Simulation summary

Compound & Space group & System & measured & Theory & Remark & Calculated band gap [eV] \\
\hline
VSb & Cmcm & - & - & r²SCAN & - & 0.00 \\
Zr-Pt-Sn compound ZrPtSn & F-43m & - & - & HSE06 & - & 0.08 \\
CdUO4 & Cmmm & - & - & DD-r²SCANH with spin-orbit coupling & - & 4.00 \\
Al$_2$TeO$_6$ & P4$_2$/mnm & - & - & an optimally tuned hybrid with spin-orbit coupling & - & 5.43 \\
LiHCl2 & R-3m & - & - & HSE06 & - & 7.38 \\
PbBi$_6$O$_4$(PO$_4$)$_4$ & P-1 & - & - & G0W0 with spin-orbit coupling & - & 4.84 \\
Si(OH)$_2$F$_2$ & P2$_1$/c & - & - & r²SCAN & - & 7.16 \\
AgGaGeTe$_4$ & I-4 & - & - & r²SCAN+rVV10 & - & 0.81 \\
Lu-Au compound LuAu$_3$ & Pmmn & - & - & r²SCAN & - & 0.00 \\
YCuZnP$_2$ (yttrium copper zinc phosphide) & P3m1 & - & - & HSE06 & - & 0.49 \\
Rb$_3$BP$_2$ & Immm & - & - & HSE06 & - & 2.23 \\
ordered Sn$_{0.5}$Si$_{0.5}$F$_3$ & P3 & - & - & HSE06 & - & 6.25 \\
AgAuO$_2$ (silver gold oxide) & C2/m & - & - & HSE06 & - & 1.54 \\
CH2N2 & Fdd2 & - & - & HSE06 & - & 7.01 \\
vanadyl arsenate (VO(AsO$_4$)) & C2/m & - & - & r²SCAN+rVV10 & - & 2.18 \\
CdGeN2 & P41212 & - & - & r²SCAN & - & 1.28 \\
tellurium dioxide (TeO$_2$) & P2$_1$/c & - & TeO2 (P41212): band gap = 3.58 eV (powder, 295 K, diffuse reflectance) & HSE06 & - & 3.72 \\
Li2CaS2 & P-3m1 & - & - & HSE06 & - & 4.37 \\
demicheleite-(Cl) (BiSCl) & Pnma & - & band gap = 1.89 eV (experimental value quoted from Springer Materials) & optB88-vdW & - & 1.81 \\
barium nitride hydride (Ba$_2$NH) & R-3m & - & - & r²SCANh & - & 1.94 \\
K$_3$CuMo$_2$O$_8$ (potassium copper molybdenum oxide) & C2/c & - & - & r²SCAN & - & 2.30 \\
neodymium tantalate (NdTaO$_4$) & P2$_1$/c & - & - & HSE06 & 4f levels left out & 5.21 \\
cesium hexachloropalladate(IV) (Cs$_2$PdCl$_6$) & P-3m1 & - & - & HSE06 & - & 2.59 \\
Ca$_4$TiN$_4$ (calcium titanium nitride) & P-1 & start: r²SCAN & - & GW (G₀W₀@r²SCAN) & - & 2.61 \\
NaCuS & P63/mmc & - & - & HSE06 & - & 1.59 \\
Cs-Na-Au-Bi compound CsNa$_2$Au$_3$Bi$_2$ & P-3m1 & - & - & r²SCAN+rVV10 & - & 0.23 \\
Ag$_5$SbS$_4$ & Cmc2$_1$ & - & band gap = 1.62 eV (stephanite, powder, diffuse reflectance spectroscopy) & HSE06 & - & 1.56 \\
BeGeN$_2$ & Pna2$_1$ & - & BeGeN2 (Pmc21): band gap = 4.9 eV (powder, diffuse reflectance) & HSE06 & - & 5.03 \\
Tl$_3$Ag$_2$SbTe$_4$ & C2/m & - & - & HSE06 & - & 0.55 \\
LiCaLaN$_2$ (lithium calcium lanthanum nitride) & P3m1 & - & - & GW (G₀W₀@r²SCAN) & - & 2.67 \\
Tl2Cu2TiTe4 & C222 & - & - & r²SCAN+rVV10 & - & 0.81 \\
DyOBr & P4/nmm & - & optical gap = 5.41 eV (tetragonal layered, DyOCl-type, powder, diffuse reflectance spectroscopy) & HSE06 & 4f levels left out & 5.64 \\